DFT results

[LDA] monoclinic NiPt5Cu4Ga2 in No. 12: volume = 12.9 Å3/atom
[r2SCAN] LT-ZrMo2O8: volume = 18.1 Å3/atom [experiment: volume 17.87 Å³/atom (diffraction)]